2H-SiC (P6₃mc), under +2.25% shear between [0001] and [11̄00] by GW (G0W0 from PBE) -> calculated smallest direct gap 4.993 eV [measured: unstrained SiC (cubic, F-43m): smallest direct gap = 6.0 eV (300 K)]
4H-ZnS, under +3% shear between [112̄0] and [11̄00] by HSE06@PBE -> calculated smallest direct gap 3.379 eV [measured: unstrained ZnS (4H, P63mc): band gap = 3.85 eV]
GaBN2 (P3m1) by HSE06 -> calculated smallest direct gap 4.747 eV
LaPbAlTiO6 (F-43m) by HSE03 -> calculated smallest direct gap 3.816 eV
CsGeI2Br (Pmmm) by GW (G0W0 from PBE) -> calculated smallest direct gap 2.664 eV
MgZnSnGeO6 (R3) by HSE06@PBE -> calculated smallest direct gap 4.367 eV
ScPb₂NbO₆ (Pmm2), (010) in-plane biaxial strain of -3% by HSE06 -> calculated smallest direct gap 3.543 eV [measured: unstrained ScPb2NbO6 (alloy, Pm-3m): band gap = 3.2 eV (optical absorption edge)]
ordered W₀.₅Mo₀.₅Te₂ (P3̄m1), (0001) in-plane biaxial strain of -0.75% by HSE06@PBE -> calculated smallest direct gap 1.523 eV
YAlO₃ (Imma), under uniaxial strain of +1.5% in the [001] direction, other dimensions fixed by HSE06@PBE -> calculated smallest direct gap 6.188 eV
beta-GaS, P63/mmc before relaxation by PBEsol+D3 -> calculated smallest direct gap 1.593 eV [measured: smallest direct gap = 2.83 eV (single crystal, 298 K, peak position, possibly excitonic, reflection peak)]
ordered GeS₀.₅Se₀.₅ (Pmn2₁), (010) in-plane biaxial strain of +0.8% by PBE0@PBE -> calculated smallest direct gap 2.339 eV [measured: unstrained GeS0.5Se0.5 (alloy, Pnma): smallest direct gap = 1.38 eV (polarised absorption and photoreflectance)]
LaYO₃ (P3m1), at a pressure of 7.5 GPa by GW (G0W0 from PBE) -> calculated smallest direct gap 6.034 eV
LiInO2 (I41/amd), +2.4% biaxial strain in the (001) plane by HSE06@PBE -> calculated smallest direct gap 3.651 eV
ordered Zr₀.₇₅Ti₀.₂₅O₂ (C222) by HSE06 -> calculated smallest direct gap 4.586 eV
SnGeTi₂O₈ (Pmmm), uniaxial strain ∥ [001]: +0.8% by PBE -> calculated smallest direct gap 1.277 eV
Ga2AlN3 (Immm) by LDA -> calculated smallest direct gap 1.472 eV [measured: Ga2AlN3 (alloy, P63mc): band gap = 4.09 eV (film, photoluminescence peak)]
c-BN by GW (G0W0 from PBE) -> calculated smallest direct gap 10.99 eV [measured: BN (hexagonal (layered), P63/mmc): smallest direct gap = 6.42 eV (film, 300 K, photocurrent excitation spectroscopy)]
NaLaTe₂ (R3̄m) by HSE06@PBE -> calculated smallest direct gap 2.868 eV
baddeleyite-type TiO₂ (P2₁/c), at a pressure of 12 GPa by PBE -> calculated smallest direct gap 2.296 eV [measured: TiO2 (anatase, I41/amd) at ambient pressure: smallest direct gap = 3.98 eV (experiment quoted from earlier work)]
GeHfO₃ (Pm3̄m) by HSEsol -> calculated smallest direct gap 2.821 eV
ordered W₀.₂₅Mo₀.₇₅O₃ (Pm) by B3LYP -> calculated smallest direct gap 3.925 eV
HfGe₂TiO₈ (C2/m), (010) in-plane biaxial strain of +1% by HSE06 -> calculated smallest direct gap 3.082 eV
Au₂BiScO₄ (P3̄m1) by vdW-DF-cx -> calculated smallest direct gap 1.937 eV
CsSrBr3 (P1) by r2SCAN -> calculated smallest direct gap 4.955 eV